First-principles data

compound & space group & case & theory & result & experiment \\
\hline
InScN$_2$ & P3m1 & (0001) biaxial strain, ε = +2% & PET-MAD-S 1.6 (machine-learned potential) & mean atomic volume 14.9 Å³ per atom & - \\
Sc$_2$TaVO$_8$ & I$\bar{4}$ & (001) biaxial strain, ε = +3% & PET-MAD-S 1.6 (machine-learned potential) & mean atomic volume 11.1 Å³ per atom & - \\
MoSTe & R3m & (0001) biaxial strain, ε = +1.5% & r2SCAN meta-GGA & calculated energy band gap 0.42 eV & - \\
Cu & - & - & DFT (PBEsol) & mean atomic volume 11.3 Å³ per atom & volume 11.81 Å³/atom (diffraction) \\